GGA-PBEsol run on orthorhombic ordered Hf0.5Ti0.5Si (#26), under uniaxial strain of -1% in the [010] direction finished: volume = 15.7 Å³/atom
MACE-MPA-0 (machine-learned potential) run on orthorhombic CrSb2 (#34) finished: volume = 22.9 Å³/atom; vs measured: CrSb2 (Pnnm): volume = 22.59 Å³/atom (diffraction)